Benchmark for Ba3As14 (P21/c)

### Volume
| source | value | notes |
|---|---|---|
| expt. | 27.58 Å³/atom | diffraction |
| r²SCAN+rVV10 | 27.84 Å³/atom | calculated |
| SCAN | 28.69 Å³/atom | calculated |
| r2SCAN | 29 Å³/atom | calculated |